Ba2ScNbO6 (space group #25); PBEsol (remark: doubtful); mean electron effective mass 0.91 m_e
Nb6BiSb (space group #200); PBEsol; formation energy -0.2 eV/atom
CdZnSnO4 (space group Pmma), +1.5% uniaxial strain along [001]; PBEsol; lattice constant a 6.132 Å; lattice constant b 3.253 Å; lattice constant c 9.085 Å; density 6.607 g/cm³; mean distance to the nearest neighbour 2.037 Å; shortest distance from Sn to its first shell of neighbours 1.990 Å
EuZnSi2 (space group #141); PBE+U; volume 20 Å³/atom
MAX-phase Mo2GaC; PBE; density of states within about 0.2 eV of the Fermi level 0.557 states/eV per atom
Ti2GeSi3 (space group C2); LDA; density of states within about 0.2 eV of the Fermi level 0.382 states/eV per atom
Hf2Zr3VN6 (space group #156); PBE; density 9.262 g/cm³; mean distance to the nearest neighbour 2.238 Å; lattice constant a 3.120 Å; lattice constant c 16.28 Å; mean distance from the V site to its 6 nearest neighbours 2.175 Å
In2GaSb3 (space group #119); r²SCAN; volume 33 Å³/atom
Fe2CoNi (space group #123), -1% biaxial strain in the (001) plane; EAM (force field); volume 11 Å³/atom
wurtzite ZnS (space group P63mc); PBEsol; elastic constant C33 149.1 GPa; elastic constant C44 28.22 GPa; vs experiment: C33 = 138 GPa (single crystal, ultrasonic), C44 = 28.6 GPa
W3MoO12 (space group Pmm2), -2.4% biaxial strain in the (001) plane; PBE; mean in-plane stress, positive in tension -8.625 GPa
SnSeS, sheet, +1.5% biaxial strain in its plane; PBEsol; ionization energy 6.4 eV